[DFT-HSE06] LiCd2InTeSe3 (space group Cm): calculated band gap E_g = 1.95 eV
[HSE06+D3] ordered HfS1.5Se0.5 (space group Pm), biaxially strained by -2.25% in the (100) plane, cell otherwise fixed: wavenumber of the lowest-lying optical phonon at the Brillouin zone centre (negative if imaginary) = 60.78 cm^-1
[HISS] Sc2Ni2GeSi (space group P-6m2), on the lattice of Nd2Ni2GeSi: calculated band gap E_g = 0.00 eV
[PET-OMAD-S (machine-learned potential)] α-cristobalite GeO2 (space group P41212), +1.5% uniaxial strain along [100]: energy difference ΔE with respect to the unstrained lattice = 0.390 meV/atom, uniaxial stress (tension positive) = 0.585 GPa
[LAK] LiSnGaF6 (space group P312): calculated band gap E_g = 4.37 eV
[DFT-PBEsol] Ca2RuIrGaSi (space group Pmm2), +2.25% shear strain between [010] and [100]: wavenumber of the lowest-lying optical phonon at the Brillouin zone centre (negative if imaginary) = 126.0 cm^-1
[r²SCAN+SOC] Zr4O (zirconium oxide) (space group Pm-3m): electronic density of states near the Fermi level (within about 0.2 eV) = 0.689 states/eV per atom
[TPSS] Sr2P2O7 (space group C2/m) (remark: doubtful): m_h* (harmonic average over directions) = 2.830 mₑ
[DFT (LDA)] 1T-HfSe2, [0001] axis strained uniaxially by -1%: calculated smallest direct gap = 1.301 eV [experiment: unstrained HfSe2 (1T, P-3m1): smallest direct gap = 2.02 eV (reflectivity)]
[optB86b-vdW] SrMg2O3 (strontium magnesium oxide) (space group Immm): calculated band gap E_g = 3.40 eV
[DFT-PBEsol] CrAs2 (chromium arsenide) (space group P63/mmc): average volume per atom = 16.7 Å³ per atom
[PET-MAD-S 1.6 (machine-learned potential)] GeSi5C5Sn (space group P3m1): compression modulus = 169 GPa
[SCAN+rVV10] ordered Cs1.5Rb0.5N3Br (space group P4), fixed Cs3RbN6I2 cell: calculated band gap E_g = 4.38 eV
[PBEsol+DMFT] intermetallic CaYRh4 (space group F-43m): maximum PM-phase persistent d-shell moment = 0.095 Bohr magnetons, largest instantaneous d-shell magnetic moment = 1.211 Bohr magnetons, quasiparticle mass enhancement = 1.185
[DFT-r2SCAN] BaSb2O6 (space group P4/mmm), biaxial ε_∥ = +2%, (001) plane: electronic density of states near the Fermi level (within about 0.2 eV) = 0.221 states/eV per atom, energy difference ΔE with respect to the unstrained lattice = 11.57 meV/atom, avg. in-plane stress (+ = tension) = 6.333 GPa
[DFT-r2SCAN] intermetallic NbRh5 (space group Cmmm), biaxially strained by +2.4% in the (001) plane, cell otherwise fixed (remark: without LO-TO splitting): highest Γ-point phonon frequency = 226 cm^-1
[DFT-r2SCAN] ZrTaSi (space group P-62m), on the lattice of ZrMoSi (remark: doubtful): electron-phonon resistivity at 300 K = 431.1 micro-ohm cm
[r²SCAN+D4] Rb2K3AgO2Te (space group Pmm2): average volume per atom = 31.3 Å³ per atom
[rMS-RPBEl] intermetallic ScMnRhPt (space group F-43m): formation enthalpy = -0.82 eV per atom
[DFT-PBEsol] SrAgO2 (strontium silver oxide) (space group C2/m): wavenumber of the lowest-lying optical phonon at the Brillouin zone centre (negative if imaginary) = 64.04 cm^-1
[HISS] Ba4CoCuO6 (barium cobalt copper oxide) (space group C2/m): net magnetization = 0.17 μ_B/atom
[MACE-MPA-0 (machine-learned potential)] intermetallic W5Ag (space group Cmmm), biaxial ε_∥ = -1%, (001) plane (remark: without LO-TO splitting): highest Γ-point phonon frequency = 168 cm^-1
[DFT-PBEsol] ordered Al0.75Ga0.25P0.5Sb0.5 (space group C2) (remark: doubtful): electron band mass = 0.43 mₑ
[vdW-DF3-opt2] SrRu2O6 (strontium ruthenium oxide) (space group P-31m): average volume per atom = 13.5 Å³ per atom